First-principles data

- NaGe in I41/acd: GGA-PBE mass per unit volume 2.390 g/cm^3, mean nearest-neighbour distance 2.678 Å, a 8.640 Å, c lattice constant 14.24 Å, average distance from the Ge site to its first coordination shell 2.254 Å [expt.: NaGe (monoclinic, P21/c): density = 3.09 g/cm³]
- ordered CGe$_{0.5}$Si$_{0.5}$ in C2/m: GGA-PBE mass per unit volume 4.553 g/cm^3, mean nearest-neighbour distance 1.791 Å, a 9.341 Å, lattice parameter b 2.790 Å, c lattice constant 7.005 Å, ∠(a, c) of the conventional cell 94.65 degrees
- O6 Pb1 Ru2 Sr1 in Pmma, ordered, space group Pmma, 67% unlike pairs: GGA-PBE mass per unit volume 7.851 g/cm^3, mean nearest-neighbour distance 2.110 Å, a 7.904 Å, lattice parameter b 5.587 Å, c lattice constant 5.680 Å
- FeI$_2$ (iron(II) iodide) in C2/m: rVV10 mass per unit volume 5.467 g/cm^3, mean nearest-neighbour distance 2.832 Å, a 7.124 Å, lattice parameter b 3.997 Å, c lattice constant 6.606 Å, ∠(a, c) of the conventional cell 90.30 degrees [expt.: FeI2 (hexagonal, P-3m1): density = 5315 kg/m³ (298 K)]
- Nb3CrC2 in Cm: GGA-PBEsol mass per unit volume 7.667 g/cm^3, mean nearest-neighbour distance 2.078 Å, a 10.89 Å, lattice parameter b 3.053 Å, c lattice constant 5.265 Å, ∠(a, c) of the conventional cell 118.6 degrees
- Co7 Ge6 Hf4 in Im-3m, -2.4% (110) biaxial strain: GGA-PBEsol mass per unit volume 11.53 g/cm^3, mean nearest-neighbour distance 2.436 Å, shortest center-to-vertex distance in the Co coordination polyhedron 2.348 Å, d$_{max}$ from Co to its first coordination shell 2.445 Å, perpendicular strain ε$_⊥$ along the (110) normal 1.662 %
- wurtzite CdSe in P63mc: GGA-PBE mass per unit volume 5.325 g/cm^3, mean nearest-neighbour distance 2.685 Å, a 4.388 Å, c lattice constant 7.160 Å, average distance from the Se site to its 4 nearest neighbors 2.686 Å [expt.: density = 5.655 g/cm³ (hexagonal, single crystal, 298 K), a = 6.05 Å]
- Ag1 La1 O2 in R-3m: GGA-PBE mass per unit volume 5.875 g/cm^3, mean nearest-neighbour distance 2.152 Å, a 3.837 Å, c lattice constant 18.54 Å, average distance from the Ag site to its 2 nearest neighbors 2.054 Å
- N5 Ta3 Zr2 in I4/mmm: GGA-PBEsol mass per unit volume 12.02 g/cm^3, mean nearest-neighbour distance 2.192 Å, a 3.147 Å, c lattice constant 22.18 Å, average distance from the Ta site to its 6 nearest neighbors 2.213 Å
- beta-TiPt: GGA-PBE mass per unit volume 12.56 g/cm^3, mean nearest-neighbour distance 2.753 Å, a 3.179 Å, average distance from the Pt site to its 8 nearest neighbors 2.753 Å [expt.: a = 3.192 Å (diffraction)]
- Al1 Bi2 Ga2 N1 in I-4m2: GGA-PBE mass per unit volume 6.733 g/cm^3, mean nearest-neighbour distance 2.433 Å, a 3.936 Å, c lattice constant 19.05 Å, average distance from the Bi site to its 4 nearest neighbors 2.770 Å
- B7 P8 Sb1 in Pmm2: r2SCAN+D3(BJ) mass per unit volume 2.729 g/cm^3, mean nearest-neighbour distance 1.883 Å, a 3.256 Å, lattice parameter b 7.010 Å, c lattice constant 11.87 Å, average distance from the Sb site to its 3 nearest neighbors 2.385 Å
- As1 N1 Pb1 V1 in P3m1: GGA-PBE mass per unit volume 7.543 g/cm^3, mean nearest-neighbour distance 2.262 Å, a 3.263 Å, c lattice constant 8.286 Å, average distance from the V site to its 3 nearest neighbors 1.905 Å
- cobalt blue (CoAl$_2$O$_4$): GGA-PBEsol (remark: not the ground state) mass per unit volume 4.430 g/cm^3, average distance from the Al site to its 6 nearest neighbors 1.918 Å [expt.: density = 4.5 g/cm³ (spinel, X-ray density)]
- In4 N3 Sb1 in P3m1: GGA-PBE mass per unit volume 6.334 g/cm^3, mean nearest-neighbour distance 2.269 Å, a 3.514 Å, c lattice constant 15.27 Å, average distance from the N site to its 4 nearest neighbors 2.175 Å
- Nb2N in P-3m1: GGA-PBEsol mass per unit volume 8.227 g/cm^3, mean nearest-neighbour distance 2.153 Å, a 3.115 Å, c lattice constant 4.800 Å, average distance from the Nb site to its 3 nearest neighbors 2.153 Å [expt.: Nb2N (phase not stated): density = 8.08 g/cm³]
- Re1 S2 Te2 V1 in P-6m2: PBE+D3(BJ) mass per unit volume 7.523 g/cm^3, mean nearest-neighbour distance 2.532 Å, a 3.361 Å, c lattice constant 12.56 Å, average distance from the V site to its 6 nearest neighbors 2.656 Å
- ordered Cd$_{0.5}$Hg$_{0.5}$Cl$_2$ in P-4m2: PBE+D3(BJ) mass per unit volume 4.787 g/cm^3, mean nearest-neighbour distance 2.537 Å, a 4.402 Å, c lattice constant 8.142 Å, average distance from the Cl site to its 2 nearest neighbors 2.537 Å
- ordered WSe$_{1.5}$Te$_{0.5}$ in P-6m2, ordered, space group P3m1, 15% unlike pairs: PBE+D3(BJ) mass per unit volume 9.701 g/cm^3, mean nearest-neighbour distance 2.583 Å, a 3.331 Å, c lattice constant 26.08 Å
- GeSn2N4 in R3m: GGA-PBEsol mass per unit volume 7.150 g/cm^3, mean nearest-neighbour distance 2.015 Å, a 6.228 Å, c lattice constant 15.19 Å, average distance from the Sn site to its first coordination shell 2.144 Å
- Co3 Fe2 Ni3 in P-4m2: GGA-PBE mass per unit volume 8.704 g/cm^3, mean nearest-neighbour distance 2.487 Å, a 3.560 Å, c lattice constant 6.992 Å, average distance from the Ni site to its 12 nearest neighbors 2.503 Å
- B2 CoTi: GGA-PBEsol mass per unit volume 6.950 g/cm^3, mean nearest-neighbour distance 2.550 Å, a 2.944 Å, average distance from the Ti site to its 8 nearest neighbors 2.550 Å [expt.: a = 2.996 Å (CsCl type (B2))]
- Ge3 Ni4 Pt4 V5 in Pm: GGA-PBEsol mass per unit volume 11.75 g/cm^3, mean nearest-neighbour distance 2.481 Å, a 4.674 Å, lattice parameter b 4.270 Å, c lattice constant 10.56 Å, ∠(a, c) of the conventional cell 94.53 degrees
- Cr (chromium) in I-43m: GGA-PBE mass per unit volume 7.269 g/cm^3, mean nearest-neighbour distance 2.373 Å, a 8.832 Å, average distance from the Cr site to its first coordination shell 2.615 Å [expt.: density = 7.507 g/cm³ (γ, α-Mn type, 293 K, X-ray density), a = 8.717 Å (γ, α-Mn type, X-ray diffraction)]